Calculated properties

Formula	Symmetry	System	Method	Remark	Result	measured
HfMoN2(11-20) slab	P-6m2	thickness t = 3.6 Å	AM05	-	mean density of states in a window of roughly ±0.2 eV centred on E_F 0.689 states/eV per atom	-
CdCoO2	R-3m	Ga_Cd center, doped with 14.3% gallium	PBEsol	-	mean density of states in a window of roughly ±0.4 eV centred on E_F 0.638 states/eV per atom; spin polarization near the Fermi level -92.21 %; total magnetization of the cell 20.34 Bohr magnetons; maximum local spin moment 2.406 Bohr magnetons	-
CsVBr3	P63/mmc	(11-20) surface, 11.2 Å film	PBE	not the ground state	net magnetic moment μ 0.60 μB per atom	-
Hf3SeS5	P31m	-	revPBE	doubtful: it includes the strain energy of another functional's geometry	ΔH_mix relative to HfSe2 (P-3m1) and HfS2 (P-3m1) -0.528 meV per atom	-
SnSiGe2	P1	neutral Ge_Si center (site 3 of 3), relative to the pure elements, supercell of 24 atoms	MACE-MPA-0 (machine-learned potential)	-	ΔE_f -0.12 eV	-
InGaP2(11-20) slab	P3m1	thickness t = 10.0 Å	WC	doubtful: it includes the strain energy of another functional's geometry	surface formation energy 0.62 J/m^2	-
AgAuS(100) slab	Cmcm	thickness t = 4.5 Å	PBEsol	-	E_vac − E_CBM 3.14 eV	-
PtNiGeSi	Pmn21	-	PBE	-	heat of formation -0.48 eV per atom	-
Hg4ZnSeTe4	R3m	(11-20) surface, 4.5 Å film	PET-OMat-S (machine-learned potential)	-	surface formation energy 0.08 J/m^2	-
chalcopyrite-type ZnSnP2(110) slab	-	thickness t = 7.9 Å	PBE+D3(BJ)	-	IP 5.12 eV	ZnSnP2 (I-42d): ionisation energy 5.2 eV
D022 TiAl3	I4/mmm	(100) surface, 3.8 Å film	r2SCAN	-	mean density of states in a window of roughly ±0.2 eV centred on E_F 0.988 states/eV per atom	-
TlInS2-II	R-3m	neutral In vacancy, 28-atom cell, from the pure elements	PBE	doubtful: it includes the strain energy of another functional's geometry	ΔE_f 3.93 eV	-